1. GaB5N4P2 (space group Amm2): HSE06@PBE calculated band gap 1.52 eV
2. NbWTe4 (space group P-6m2), +1% uniaxial strain along [1-100]: PBE calculated band gap 0.00 eV
3. AgHV2O6 (space group R3): GW (G0W0@PBE) calculated band gap 2.02 eV
4. hexagonal La$_2$O$_3$ (space group P-3m1): LDA calculated band gap 3.75 eV [experiment: band gap 5.4 eV (single crystal, optical absorption edge)]